Simulation summary

crystal  symmetry  system  theory  result  measured
MoIr  R-3m  +1.5% biaxial strain in the (0001) plane  r2SCAN meta-GGA  volume 15.1 Å³/atom  unstrained MoIr (Pmma): volume 14.64 Å³/atom (diffraction)
ordered Nb0.5Ta0.5  Pm-3m  -  GGA-PBE  formation energy 0.00 eV/atom  -
ordered Hf0.5Zr0.5O2  P21/m  +2.4% biaxial strain in the (010) plane  GGA-PBE  longest distance from Hf to its first shell of neighbours 2.095 Å; strain normal to the (010) plane -1.848 %  -
zinc-blende SnC  F-43m  -  GGA-PBEsol  shear modulus (Hill average) 87.81 GPa; Young's modulus (Hill average) 216.3 GPa; elastic constant C11 209.3 GPa; elastic constant C12 96.78 GPa; elastic constant C44 118.3 GPa  -